Computed values

We ran GGA-PBEsol on an atomically thin sheet of vanadium diselenide (VSe2) (biaxial in-plane strain ε = +2.4%) (remark: not the ground state) and found that its spin polarisation near the Fermi level is -9.62 %, its largest spin moment on one atom is 0.522 μB, its energy relative to the unstrained cell is 9.954 meV/atom and its mean in-plane stress, positive in tension is 1.951 N/m.

When LaScAl2O6 (P4/mmm) is calculated with GGA-PBE, the hole mass (harmonic mean over directions) is 0.851 m_e.

We ran DFT-LDA on In4BP4As (Imm2) (remark: without LO-TO splitting) and found that its highest zone-center phonon is 512 cm-1.

We ran PET-OMat-S (machine-learned potential) on HfZrIn6 (I4mm) and found that its shear modulus (Hill average) is 32.43 GPa, its Young's modulus (Hill average) is 85.05 GPa, its elastic constant C11 is 126.8 GPa, its elastic constant C12 is 46.26 GPa, its elastic constant C13 is 49.31 GPa and its elastic constant C33 is 133.5 GPa.

When HfZrGe2O8 (I-4) (-2.25% (001) biaxial strain) is calculated with SevenNet-0 (machine-learned potential), the energy relative to the unstrained cell is 14.43 meV/atom and the mean in-plane stress, positive in tension is -9.814 GPa.

When Cu2H2OS (Pm) (uniaxially strained by -2.4% along [010]) is calculated with PET-OMat-S+D3(BJ) (machine-learned potential) (remark: doubtful: it relaxed to a cell whose proportions differ from the given one's by over 8%), the energy relative to the unstrained cell is 1.593 meV/atom and the uniaxial stress, positive in tension is -2.552 GPa.

We ran HSEsol on W2Mo2SeS7 (Cm) (+3% (100) biaxial strain) and found that its calculated band gap is 0.71 eV.

We ran GGA-PBEsol on oldhamite (calcium sulfide) (at a pressure of 1 GPa) and found that its volume is 22.0 Å³/atom. As measured, CaS (Fm-3m) at ambient pressure has a volume of 23.03 Å³/atom (diffraction).

When CaSrTi2O6 (P4/mmm) is calculated with rigid-ion Morse (force field), the volume is 11.7 Å³/atom.

When MgCrPBr (Pmm2) ([010]–[001] shear strain: +1.5%) is calculated with DFT-LDA, the magnetic moment is 1.00 μB/atom.

We ran DFT-LDA on bct Sn (I4/mmm) (-3.6% uniaxial strain along [100]) and found that its density of states within about 0.2 eV of the Fermi level is 0.536 states/eV per atom and its mean Fermi velocity is 15.15 10⁵ m/s.

When tetragonal hafnium oxide (+1% (110) biaxial strain) is calculated with GW (G0W0@PBE), the calculated smallest direct gap is 6.379 eV. When unstrained HfO2 (monoclinic, P21/c) is measured, the smallest direct gap is 5.61 eV (powder, 300 K, diffuse reflectance).

When RuFe (Pm-3m) is calculated with PET-OMat-S (machine-learned potential), the longitudinal speed of sound in a polycrystal is 5.507 km/s, the transverse speed of sound in a polycrystal is 3.014 km/s and the elastic Debye temperature is 426.0 K.

We ran MACE-MPA-0 (machine-learned potential) on KTiPCl (R3m) (remark: without LO-TO splitting) and found that its highest zone-center phonon is 296 cm-1.

When MgZnSn2O6 (R3) is calculated with PW91, the hole mass (harmonic mean over directions) is 2.029 m_e.

We ran LAK on HfZr2NbO8 (P-4m2) (remark: doubtful) and found that its density of states within about 0.4 eV of the Fermi level is 0.253 states/eV per atom.